Calculated properties

tetragonal LaNi<sub>2</sub>Si<sub>2</sub> [I4/mmm, tetragonal] / GGA-PBEsol / ρ(300 K) 25.7 μΩ·cm
V [Im-3m], -0.75% biaxial strain in the (110) plane / GGA-PBEsol / ρ(300 K) 23.8 μΩ·cm [experiment: unstrained V (bcc, Im-3m): resistivity 19 μΩ cm]
CsCl-type MgY / r²SCAN / ρ(300 K) 31.5 μΩ·cm
tetragonal TaW<sub>2</sub> [I4/mmm, tetragonal] / GGA-PBEsol / ρ(300 K) 3.6 μΩ·cm
NaTl-type LiZn [Fd-3m, cubic] / r²SCAN / ρ(300 K) 7.3 μΩ·cm
BaCd [Pm-3m] / GGA-PBEsol / ρ(300 K) 23.1 μΩ·cm
Sc2C [R-3m] / r²SCAN (remark: doubtful) / ρ(300 K) 53.6 μΩ·cm
trigonal TaWMoAs<sub>3</sub> [P3m1, trigonal] / GGA-PBEsol / ρ(300 K) 23.5 μΩ·cm
rocksalt YS [Fm-3m, cubic], (001) in-plane biaxial strain of -0.8% / GGA-PBEsol / ρ(300 K) 18.1 μΩ·cm
WNbGeSi3 [P4mm] / GGA-PBEsol / ρ(300 K) 17.3 μΩ·cm
cubic ZrN [Fm-3m, cubic], using the TiN cell parameters / r²SCAN / ρ(300 K) 5.9 μΩ·cm [experiment: unstrained ZrN (NaCl type, Fm-3m): resistivity 13.6 μΩ cm (298 K)]
WHfN2 [P-6m2], on the lattice of WMoN2 / GGA-PBEsol / ρ(300 K) 21.1 μΩ·cm
delta′-NbN, (0001) in-plane biaxial strain of +1% / GGA-PBEsol / ρ(300 K) 15.0 μΩ·cm [experiment: unstrained NbN (phase not stated): resistivity 58 μΩ cm]
B2 YZn [Pm-3m], +3% uniaxial strain along [001] / r²SCAN / ρ(300 K) 42.8 μΩ·cm [experiment: unstrained YZn (β' (ordered beta-brass type), Pm-3m): resistivity 30 μΩ cm (single crystal, 298 K, approximate value)]
Zr2CN [P4/mmm], 1 + 1 superlattice / r²SCAN / ρ(300 K) 14.6 μΩ·cm
Lu [P63/mmc] / r²SCAN / ρ(300 K) 50.9 μΩ·cm [experiment: resistivity 58.2 μΩ cm (hexagonal, 290 to 300 K)]
NaTl-type LiAl / r²SCAN / ρ(300 K) 39.3 μΩ·cm [experiment: resistivity 21 μΩ cm (295 K)]
face-centered cubic Pt / r²SCAN / ρ(300 K) 10.4 μΩ·cm [experiment: resistivity 10.5 μΩ cm (polycrystal, 293 K, handbook value)]
rhombohedral Ti<sub>2</sub>CAs [R-3m, rhombohedral] / GGA-PBEsol / ρ(300 K) 67.8 μΩ·cm
orthorhombic CaSn [Cmcm, orthorhombic], using the BaSn cell parameters / GGA-PBEsol / ρ(300 K) 103.8 μΩ·cm
cubic Ta [Im-3m, cubic], (001) in-plane biaxial strain of -0.5% / GGA-PBEsol / ρ(300 K) 12.2 μΩ·cm [experiment: unstrained Ta (body-centered cubic, Im-3m): resistivity 13.5 μΩ cm (293 K)]
tetragonal MoPd<sub>3</sub> [I4/mmm, tetragonal], using the NbPd<sub>3</sub> cell parameters / GGA-PBEsol / ρ(300 K) 17.7 μΩ·cm
AlB2-type VB<sub>2</sub> / r²SCAN / ρ(300 K) 8.1 μΩ·cm [experiment: resistivity 13 μΩ cm]
tetragonal HfTa<sub>3</sub>C<sub>4</sub> [P4/mmm, tetragonal] / GGA-PBEsol / ρ(300 K) 19.5 μΩ·cm
TiTaCu2 [Pmmm] / GGA-PBEsol / ρ(300 K) 20.2 μΩ·cm
body-centered cubic Na, shear strain of +1.12% between the [110] and [001] directions / GGA-PBEsol / ρ(300 K) 3.6 μΩ·cm [experiment: unstrained Na (bcc, Im-3m): resistivity 4.7 μΩ cm (293 K)]
tetragonal NbTaMo [I4mm, tetragonal], using the NbWMo cell parameters / GGA-PBEsol / ρ(300 K) 8.1 μΩ·cm
Cu2RhPt [I4/mmm], on the lattice of Ru2RhPt / GGA-PBEsol / ρ(300 K) 20.7 μΩ·cm
tetragonal ZrGa<sub>3</sub> [I4/mmm, tetragonal] / GGA-PBEsol / ρ(300 K) 13.1 μΩ·cm
211 MAX phase Ti<sub>2</sub>AlC / r²SCAN / ρ(300 K) 11.1 μΩ·cm [experiment: resistivity 36 μΩ cm (211 MAX phase, 300 K)]
B2 CoAl [Pm-3m] / r²SCAN / ρ(300 K) 3.5 μΩ·cm [experiment: resistivity 14 μΩ cm (295 K)]
tetragonal NaAlSi [P4/nmm, tetragonal], (001) biaxial strain, ε<sub>∥</sub> = +2%, ε<sub>⊥</sub> = 0 / GGA-PBEsol (remark: doubtful) / ρ(300 K) 91.7 μΩ·cm [experiment: unstrained NaAlSi (tetragonal anti-PbFCl type, P4/nmm): resistivity 19700 μΩ cm (along c, 300 K, electrical transport)]